DFT results

Formula, Space group, Case, Functional, Remark, Result, measured
BaY2PtO5, P4/mbm, at 600 K, r²SCAN, -, lattice thermal conductivity 2.0 W/(m K); isotopically pure lattice thermal conductivity 2.0 W/(m K); lattice thermal conductivity in 100 nm grains 1.8 W/(m K); lattice thermal diffusivity 0.70 mm²/s; isochoric heat capacity 2.81 MJ/(m³ K); heat capacity weighted anharmonic linewidth percent of frequency 7.6, -
Ba2PtTiO6, Fm-3m, at 300 K, r²SCAN, -, lattice thermal conductivity 7.5 W/(m K); isotopically pure lattice thermal conductivity 7.5 W/(m K); lattice thermal conductivity in 100 nm grains 4.9 W/(m K); lattice thermal diffusivity 2.9 mm²/s; isochoric heat capacity 2.61 MJ/(m³ K); heat capacity weighted anharmonic linewidth percent of frequency 2.1, -
Cr2SnTeO8, Cmmm, at 300 K, r2SCAN+U, -, lattice thermal conductivity (a) 34 W/(m K); lattice thermal conductivity (b) 26 W/(m K); lattice thermal conductivity (c) 47 W/(m K), -
BaGaSb, P3m1, at 600 K, r2SCAN+rVV10, -, lattice thermal conductivity (a) 3.0 W/(m K); lattice thermal conductivity (b) 3.0 W/(m K); lattice thermal conductivity (c) 2.5 W/(m K), -
BaRuTeO6, P312, at 600 K, r²SCAN, -, lattice thermal conductivity (a) 3.3 W/(m K); lattice thermal conductivity (b) 3.3 W/(m K); lattice thermal conductivity (c) 1.6 W/(m K), -
MgCuP, Pnma, at 300 K, r²SCAN, -, lattice thermal conductivity 2.5 W/(m K); isotopically pure lattice thermal conductivity 2.5 W/(m K); lattice thermal conductivity in 100 nm grains 1.9 W/(m K); lattice thermal diffusivity 0.96 mm²/s; isochoric heat capacity 2.58 MJ/(m³ K); heat capacity weighted anharmonic linewidth percent of frequency 3.4, "thermal conductivity 2.5 W/(m K) (polycrystal, 340 K, less the electrons' part, total conductivity less Wiedemann-Franz part)"
FrY3F10, Fm-3m, at 300 K, r²SCAN, -, lattice thermal conductivity 3.1 W/(m K); isotopically pure lattice thermal conductivity 3.1 W/(m K); lattice thermal conductivity in 100 nm grains 2.3 W/(m K); lattice thermal diffusivity 1.2 mm²/s; isochoric heat capacity 2.52 MJ/(m³ K); heat capacity weighted anharmonic linewidth percent of frequency 2.3, -
PtAsS4, C2/m, at 300 K, r2SCAN+rVV10, "metallic, and in good metals electrons carry most of the heat; the lattice part leaves out scattering by electrons, so may be too high", lattice thermal conductivity 7.3 W/(m K); isotopically pure lattice thermal conductivity 7.3 W/(m K); lattice thermal conductivity in 100 nm grains 5.1 W/(m K); lattice thermal diffusivity 3.9 mm²/s; isochoric heat capacity 1.88 MJ/(m³ K); heat capacity weighted anharmonic linewidth percent of frequency 2.3, -
PdCuAsO, P4/nmm, at 300 K, r²SCAN, "metallic, and in good metals electrons carry most of the heat; the lattice part leaves out scattering by electrons, so may be too high", lattice thermal conductivity 4.6 W/(m K); isotopically pure lattice thermal conductivity 4.6 W/(m K); lattice thermal conductivity in 100 nm grains 3.6 W/(m K); lattice thermal diffusivity 2.0 mm²/s; isochoric heat capacity 2.26 MJ/(m³ K); heat capacity weighted anharmonic linewidth percent of frequency 3.7, -
NiAlCr4S8, F-43m, at 300 K, r²SCAN, -, lattice thermal conductivity 14 W/(m K); isotopically pure lattice thermal conductivity 14 W/(m K); lattice thermal conductivity in 100 nm grains 6.5 W/(m K); lattice thermal diffusivity 6.6 mm²/s; isochoric heat capacity 2.08 MJ/(m³ K); heat capacity weighted anharmonic linewidth percent of frequency 0.60, -
ZnSnAsP, I2_12_12_1, at 300 K, r²SCAN, -, lattice thermal conductivity 24 W/(m K); isotopically pure lattice thermal conductivity 25 W/(m K); lattice thermal conductivity in 100 nm grains 6.4 W/(m K); lattice thermal diffusivity 15 mm²/s; isochoric heat capacity 1.60 MJ/(m³ K); heat capacity weighted anharmonic linewidth percent of frequency 0.86, "ZnSnAsP (alloy, I-42d): thermal conductivity 2.3 W/(m K) (300 K, flash thermal diffusivity)"
half-Heusler DyPdBi, -, at 600 K, r²SCAN, -, lattice thermal conductivity 3.3 W/(m K); isotopically pure lattice thermal conductivity 3.3 W/(m K); lattice thermal conductivity in 100 nm grains 2.4 W/(m K); lattice thermal diffusivity 2.0 mm²/s; isochoric heat capacity 1.67 MJ/(m³ K); heat capacity weighted anharmonic linewidth percent of frequency 1.9, -
Ba3Ge2B6O16, P-1, at 300 K, r²SCAN, -, lattice thermal conductivity 1.9 W/(m K); isotopically pure lattice thermal conductivity 1.9 W/(m K); lattice thermal conductivity in 100 nm grains 1.6 W/(m K); lattice thermal diffusivity 0.89 mm²/s; isochoric heat capacity 2.13 MJ/(m³ K); heat capacity weighted anharmonic linewidth percent of frequency 2.7, -
SrSc2O4, Cmcm, at 600 K, r²SCAN, -, lattice thermal conductivity 4.3 W/(m K); isotopically pure lattice thermal conductivity 4.3 W/(m K); lattice thermal conductivity in 100 nm grains 3.5 W/(m K); lattice thermal diffusivity 1.4 mm²/s; isochoric heat capacity 3.10 MJ/(m³ K); heat capacity weighted anharmonic linewidth percent of frequency 4.5, -
SrCa4Te5, I4/mmm, at 300 K, r2SCAN+rVV10, -, lattice thermal conductivity 7.8 W/(m K); isotopically pure lattice thermal conductivity 8.0 W/(m K); lattice thermal conductivity in 100 nm grains 4.3 W/(m K); lattice thermal diffusivity 6.4 mm²/s; isochoric heat capacity 1.22 MJ/(m³ K); heat capacity weighted anharmonic linewidth percent of frequency 1.4, -
BaTm2ZnO5, Pnma, at 300 K, r²SCAN, -, lattice thermal conductivity (a) 4.2 W/(m K); lattice thermal conductivity (b) 5.2 W/(m K); lattice thermal conductivity (c) 4.3 W/(m K), -
Mg2GeSe4, Pnma, at 300 K, r²SCAN, -, lattice thermal conductivity 2.7 W/(m K); isotopically pure lattice thermal conductivity 2.8 W/(m K); lattice thermal conductivity in 100 nm grains 1.9 W/(m K); lattice thermal diffusivity 1.7 mm²/s; isochoric heat capacity 1.62 MJ/(m³ K); heat capacity weighted anharmonic linewidth percent of frequency 2.4, -
double perovskite Sr2AlNbO6, -, at 300 K, r²SCAN, -, lattice thermal conductivity 9.0 W/(m K); isotopically pure lattice thermal conductivity 9.0 W/(m K); lattice thermal conductivity in 100 nm grains 7.5 W/(m K); lattice thermal diffusivity 3.3 mm²/s; isochoric heat capacity 2.71 MJ/(m³ K); heat capacity weighted anharmonic linewidth percent of frequency 2.1, -
SrBiCuSe3, P2_1/m, at 300 K, r2SCAN+rVV10, -, lattice thermal conductivity (a) 0.91 W/(m K); lattice thermal conductivity (b) 1.5 W/(m K); lattice thermal conductivity (c) 0.74 W/(m K), -
CuZnW2O8, P1, at 300 K, r²SCAN, -, lattice thermal conductivity 4.4 W/(m K); isotopically pure lattice thermal conductivity 4.4 W/(m K); lattice thermal conductivity in 100 nm grains 3.2 W/(m K); lattice thermal diffusivity 1.6 mm²/s; isochoric heat capacity 2.80 MJ/(m³ K); heat capacity weighted anharmonic linewidth percent of frequency 2.3, -
SrGeSe2, Pmc2_1, at 300 K, r2SCAN+rVV10, -, lattice thermal conductivity 2.3 W/(m K); isotopically pure lattice thermal conductivity 2.3 W/(m K); lattice thermal conductivity in 100 nm grains 1.9 W/(m K); lattice thermal diffusivity 1.5 mm²/s; isochoric heat capacity 1.55 MJ/(m³ K); heat capacity weighted anharmonic linewidth percent of frequency 2.0, -
Mg2OSe, Pmmn, at 600 K, r²SCAN, -, lattice thermal conductivity (a) 3.2 W/(m K); lattice thermal conductivity (b) 5.7 W/(m K); lattice thermal conductivity (c) 2.8 W/(m K), -
SrRuO3, P2_1/m, at 300 K, r²SCAN, -, lattice thermal conductivity (a) 4.6 W/(m K); lattice thermal conductivity (b) 15 W/(m K); lattice thermal conductivity (c) 5.8 W/(m K), "SrRuO3 (perovskite, Pnma): thermal conductivity 5.97 W/(m K)"
KYP4O12, C2/c, at 600 K, r²SCAN, -, lattice thermal conductivity 1.1 W/(m K); isotopically pure lattice thermal conductivity 1.1 W/(m K); lattice thermal conductivity in 100 nm grains 1.0 W/(m K); lattice thermal diffusivity 0.39 mm²/s; isochoric heat capacity 2.70 MJ/(m³ K); heat capacity weighted anharmonic linewidth percent of frequency 7.9, -